Simulation summary

Cs3PdF5 in P4/mmm, no. 123 | r²SCAN+rVV10 | energy of formation -2.44 eV per atom
YAgS2 in R-3m, no. 166 | r²SCAN | energy of formation -1.53 eV per atom
Ga6S7 in P-3m1, no. 164 | r²SCAN | energy of formation -0.76 eV per atom
RbLa2CuSe4 in Cmcm | r²SCAN | energy of formation -1.83 eV per atom
BiHgF3 in R3m, no. 160 | optB86b-vdW | energy of formation -1.89 eV per atom
scheelite-type CaZnF4 | r²SCAN | energy of formation -3.40 eV per atom
AgOCN in P21/m | r²SCAN+rVV10 | energy of formation -0.29 eV per atom [experiment: formation enthalpy -21.1 kcal/mol (cyanate, 298 K)]
WCoP in Pnma, no. 62 | r²SCAN | energy of formation -0.37 eV per atom
K3PdC2F in P4/mmm, no. 123 | r²SCAN+rVV10 | energy of formation -0.81 eV per atom
Rb2Na3Mg2Sb6 in P4mm, no. 99 | r²SCAN | energy of formation -0.48 eV per atom
YBiO2Br2 in Pmma | r²SCAN+rVV10 | energy of formation -2.27 eV per atom
KF3 in R-3m, no. 166 | r²SCAN | energy of formation -1.56 eV per atom
AlB2-type ZrB2 in P6/mmm, no. 191 | r²SCAN | energy of formation -1.07 eV per atom [experiment: formation enthalpy -322.6 kJ/mol (C32, 298 K)]
NaMgCoH6 in F-43m, no. 216 | r²SCAN | energy of formation -0.08 eV per atom
CsPbClF2 in P4mm | r²SCAN+rVV10 | energy of formation -2.41 eV per atom
Li2MgBi in Fm-3m, no. 225 | r²SCAN+rVV10 | energy of formation -0.35 eV per atom
CuSnTaS5 in P21/m, no. 11 | r²SCAN+rVV10 | energy of formation -0.73 eV per atom
Ti2CoCu in P4/mmm, no. 123 | r²SCAN | energy of formation -0.23 eV per atom
ThSiO4 in I41/amd | r²SCAN | energy of formation -3.63 eV per atom [experiment: formation enthalpy -2144 kJ/mol (powder, 298 K, oxide melt solution calorimetry)]
Na2LiSbSe3 in P212121, no. 19 | r²SCAN+rVV10 | energy of formation -0.98 eV per atom
PbPdF4 in I4/mcm, no. 140 | r²SCAN+rVV10 | energy of formation -2.01 eV per atom
PbCN2 in Pnma | r²SCAN+rVV10 | energy of formation 0.03 eV per atom
CsNiTlAs2 in Cmcm, no. 63 | r²SCAN+rVV10 | energy of formation -0.35 eV per atom
Mg2TlAl in Fm-3m, no. 225 | r²SCAN | energy of formation 0.08 eV per atom
LaMo2Tc2Si2 in Cmmm, no. 65 | r²SCAN | energy of formation -0.39 eV per atom
Li2Br3O2(ClO2) in P1, no. 1 | r²SCAN+rVV10 | energy of formation -0.60 eV per atom
CsRuIrAs2 in Cccm, no. 66 | r²SCAN | energy of formation -0.58 eV per atom
Sr2PdC3 in P4/mmm | r²SCAN | energy of formation -0.11 eV per atom
Zr2N2Se in P-3m1, no. 164 | r²SCAN+rVV10 | energy of formation -1.93 eV per atom
GaBr2O4(ClO2) in C2 | r²SCAN | energy of formation -0.20 eV per atom
AuCl in I41/amd | r²SCAN+rVV10 | energy of formation -0.31 eV per atom [experiment: formation enthalpy -34.7 kJ/mol, or -0.18 eV/atom (298.15 K)]
NaGaSi2N4 in Pc, no. 7 | r²SCAN+rVV10 | energy of formation -1.04 eV per atom